Computed values

formula & space group & case & method & volume [Å³ per atom] & lab value \\
\hline
Ca2SiGe3O10 & P-1 & - & DFT-PBEsol & 11 & - \\
cubic Ru2Si & Fm-3m, No. 225 & - & DFT (LDA) & 14 & - \\
LaScNi4In2 & P-6m2 & - & r2SCAN+rVV10+SOC & 17 & - \\
orthorhombic Al2Ga2As3Sb & Cmm2, No. 35 & - & PET-OMAD-S (machine-learned potential) & 24 & - \\
monoclinic yttrium orthoniobate & P2/c, No. 13 & - & r2SCAN+D3(BJ) & 12 & YNbO4 (C2/c): volume = 12.22 Å³/atom (diffraction) \\
Ga2Al2AsSb3 & R3m & - & DFT-HSE06 & 28 & - \\
rhombohedral graphite (carbon) & - & - & vdW-DF3-opt2 & 9 & volume = 8.74 Å³/atom (diffraction) \\
GaAlN2 & R3m & -1% biaxial strain in the (0001) plane & PET-OMat-S (machine-learned potential) & 11 & - \\
monoclinic InAl3P2Sb2 & Cm, No. 8 & - & r2SCAN+SOC & 26 & - \\
orthorhombic CsH2SI & Pmma, No. 51 & - & DFT-r2SCAN & 35 & - \\
tetragonal aluminum monophosphide & P42/mnm, No. 136 & - & DFT-r2SCAN & 21 & - \\
orthorhombic Ru4TaNb & Amm2, No. 38 & - & DFT-PBEsol & 15 & - \\
cubic CdNaP & F-43m, No. 216 & - & DFT-r2SCAN & 22 & - \\
trigonal AgBa2 & P-3m1, No. 164 & - & WC & 46 & - \\
orthorhombic Ag2GeSTe2 & Cmc21, No. 36 & - & DFT-PBEsol & 27 & - \\
Ni3In2Se2 & R-3m & - & PET-OMAD-S (machine-learned potential) & 17 & - \\
C54 TiSi2 & Fddd & +2.4% uniaxial strain along [100] & AM05 & 14 & unstrained TiSi2 (Fddd): volume = 14.14 Å³/atom (diffraction) \\
orthorhombic SbN2F5 & Immm, No. 71 & - & HSE06+D3(BJ) & 17 & - \\
cubic SnMg4SiO8 & F-43m, No. 216 & - & DFT-r2SCAN & 10 & - \\
orthorhombic ZnRh2Ca2 & Immm, No. 71 & - & PET-OMAD-S (machine-learned potential) & 20 & - \\
trigonal Sn2PbTe3 & P-3m1, No. 164 & - & DFT-PBEsol & 32 & - \\
trigonal NbHf2C3 & P-3m1, No. 164 & - & DFT (LDA) & 12 & - \\
tetragonal AlPt2MgSr & I-4m2, No. 119 & - & DFT (LDA) & 20 & - \\
rhombohedral PbCd5SSe5 & R3, No. 146 & - & PET-MAD-S 1.6 (machine-learned potential) & 30 & - \\
WNb3Si3Ge & Pm & - & DFT-r2SCAN & 16 & - \\
orthorhombic Pd2MgSb & Immm, No. 71 & - & optB86b-vdW & 17 & - \\
Ga5Al3N8 & R3m & - & DFT-HSE06 & 11 & - \\
trigonal Zr3S5Te & P3m1, No. 156 & - & HSE06+D3(BJ) & 22 & - \\
PdAg5 & P2/m & - & DFT-r2SCAN & 17 & - \\
cubic Mn4TiSc & F-43m, No. 216 & (111) plane strained biaxially by -3% & PET-OMat-S (machine-learned potential) & 13 & - \\
Al7P4Sb3 & R3m & - & DFT-PBEsol & 24 & - \\
monoclinic BaAsBS4 & C2/m, No. 12 & - & DFT-r2SCAN & 26 & - \\